Computed values

Within HSE06, tetragonal Mo4RuNb3 (space group P4/mmm, tetragonal) is found to have an enthalpy of formation of 0.0 eV atom⁻¹.
Within HSE06, orthorhombic NbTaSc2O8 (space group Pnc2, orthorhombic) is found to have a calculated direct band gap of 4.620 eV.
rhombohedral Cu2Co7Y3 (space group R-3m, rhombohedral) was studied in r2SCAN+rVV10, where its magnetic moment equals 0.7 Bohr magnetons per atom.
Within PET-MAD-S 1.6 (machine-learned potential), orthorhombic InKS (space group Cmcm, orthorhombic) is found to have an enthalpy of formation of -1.0 eV atom⁻¹.
triclinic Pt4Cr (space group P-1, triclinic) (biaxially strained by -1.2% in the (100) plane) was studied in GGA-PBEsol, where its magnetic moment equals 0.0 Bohr magnetons per atom.
Within DD-r2SCANH, monoclinic BiCsF4 (space group C2, monoclinic) is found to have a calculated band-gap energy of 8.3 eV.
Within PET-MAD-S 1.6 (machine-learned potential), orthorhombic Zn2Pb2SeTe3 (space group Pmm2, orthorhombic) is found to have an enthalpy of formation of -0.4 eV atom⁻¹.
Hf2TiFe4Ge4 (space group Immm) was studied in MACE-MPA-0 (machine-learned potential) (remark: without LO-TO splitting), where its highest optical phonon frequency at Γ equals 287 cm^-1.
Within MN15, beta-manganese pyrovanadate (space group C2/m, monoclinic) (ε_biax = -2.4% in the (001) plane, all other strains zero) is found to have a highest spin moment of any atom of 4.537 Bohr magnetons, an energy relative to the unstrained structure of 12.22 meV per atom and a mean in-plane stress σ∥ (positive = tensile) of -5.645 GPa. Measurements on unstrained Mn2V2O7 (alpha, triclinic, P-1) find an ordered moment of 5.19 μB (single crystal, for Mn, 4 K, single-crystal neutron diffraction refinement).
Within HSE06, stannite Cu2CdSnSe4 (space group I-42m) is found to have a calculated direct band gap of 0.632 eV. In the lab, Cu2CdSnSe4 (I-42m) shows a band gap of 0.96 eV.
Within r²SCAN, tetragonal Al5CoMn4 (space group P4/mmm, tetragonal) (biaxially strained by +1% in the (001) plane) is found to have a magnetic moment of 1.1 Bohr magnetons per atom.
Within SevenNet-0 (machine-learned potential), tetragonal ZrSr2O2Se2 (space group I4/mmm, tetragonal) is found to have a bulk elastic modulus of 66 GPa.